Simulation summary

According to rev-vdW-DF2, Ti₂AuH₂ (titanium gold hydride) (space group I4/mmm, #139) has an atomic volume of 10.9 Å^3/atom. At the r2SCAN+U level, FeMoO₄ (iron molybdenum oxide) (space group Cmcm, #63) shows an atomic volume of 13.7 Å^3/atom. According to r2SCANh, Li₃B₁₃N₁₄ (space group P1, #1) has an atomic volume of 9.4 Å^3/atom. According to DFT-r2SCAN, intermetallic Ti₂Co (space group I4/mcm, #140) has an atomic volume of 14.7 Å^3/atom. When Ti2Co (Fd-3m) is measured, the volume is 12.70 Å³/atom (diffraction). According to r2SCAN+U, Pb₂FeSbO₆ (space group Amm2, #38) has an atomic volume of 13.0 Å^3/atom. According to r2SCAN+rVV10, Tl3AuTeO5 (space group P-1) has an atomic volume of 17.1 Å^3/atom. At the HSEsol level, K₂PdAs₂ (potassium palladium arsenide) (space group Cmcm, #63) shows an atomic volume of 29.1 Å^3/atom. According to DFT-r2SCAN, VIBr (space group Pna2₁, #33) has an atomic volume of 28.3 Å^3/atom. According to DFT-HSE06, α-B2O3 (space group P3121) has an atomic volume of 9.5 Å^3/atom. In experiments on it, the volume is 9.05 Å³/atom (diffraction). At the DFT-PBE level, Na₂Ga₂Sb₂O₇ (space group P3̄, #147) shows an atomic volume of 16.4 Å^3/atom. At the DFT-PBE level, TaRh₂B₂ (tantalum rhodium boride) (space group P3₁, #144) (treated as non-magnetic) shows an atomic volume of 12.4 Å^3/atom. According to r2SCAN+rVV10, Eu₂BiO₄Cl (space group P4mm, #99) has an atomic volume of 16.8 Å^3/atom. At the r2SCAN+rVV10 level, CuFeOF₃ (space group P2₁, #4) shows an atomic volume of 11.0 Å^3/atom. According to DFT-PBE, Ta3B7 (space group P6/m) has an atomic volume of 9.5 Å^3/atom. According to DFT-r2SCAN, Na₄CoO₄ (sodium cobalt oxide) (space group Cmcm, #63) has an atomic volume of 13.7 Å^3/atom. According to DFT-HSE06, BaPbMgF₆ (barium lead magnesium fluoride) (space group I4mm, #107) has an atomic volume of 14.7 Å^3/atom. According to r2SCAN+rVV10, Cu₂ThSe₄ (copper thorium selenide) (space group Cccm, #66) has an atomic volume of 22.6 Å^3/atom. At the DFT-r2SCAN level, Ca₂O (calcium oxide) (space group R3̄m, #166) shows an atomic volume of 21.4 Å^3/atom. At the DFT-r2SCAN level, LiNi₂ZnH₆ (lithium nickel zinc hydride) (space group R3, #146) shows an atomic volume of 6.9 Å^3/atom. At the DFT-r2SCAN level, Mg₂IrH₅ (magnesium iridium hydride) (space group P4/nmm, #129) shows an atomic volume of 9.1 Å^3/atom. According to r2SCAN+rVV10, Tl₂ZrF₆ (thallium zirconium fluoride) (space group Fm3̄m, #225) has an atomic volume of 17.8 Å^3/atom. At the DFT-r2SCAN level, intermetallic BaCaCu (space group R3̄m, #166) shows an atomic volume of 37.8 Å^3/atom. At the r2SCAN+rVV10 level, (NO₂)BiF₆ (space group Cmmm, #65) shows an atomic volume of 13.6 Å^3/atom. At the r2SCAN+U level, CsV₂F₆ (cesium vanadium fluoride) (space group Imma, #74) shows an atomic volume of 16.1 Å^3/atom. According to r2SCAN+rVV10, Li₃ScCl₆ (lithium scandium chloride) (space group C2, #5) has an atomic volume of 20.2 Å^3/atom. At the DFT-PBE level, ErTi₂B₆ (erbium titanium boride) (space group P6/mmm, #191) shows an atomic volume of 9.5 Å^3/atom. At the DFT-r2SCAN level, La₃Ta₄N₃ (lanthanum tantalum nitride) (space group P4/nmm, #129) shows an atomic volume of 18.6 Å^3/atom. At the r2SCAN+rVV10 level, RbPaS₃ (rubidium protactinium sulfide) (space group I4/mcm, #140) shows an atomic volume of 28.4 Å^3/atom. According to DFT-PBE, LuSI (space group Pmmn) has an atomic volume of 37.0 Å^3/atom. At the DFT-r2SCAN level, K₂Ag(CN)₂ (space group I4/mmm, #139) shows an atomic volume of 24.1 Å^3/atom. According to DFT-r2SCAN, CsCdSb (space group P63/mmc) has an atomic volume of 40.9 Å^3/atom. According to DFT-r2SCAN, Sr3P2 (space group Pnma) has an atomic volume of 30.4 Å^3/atom.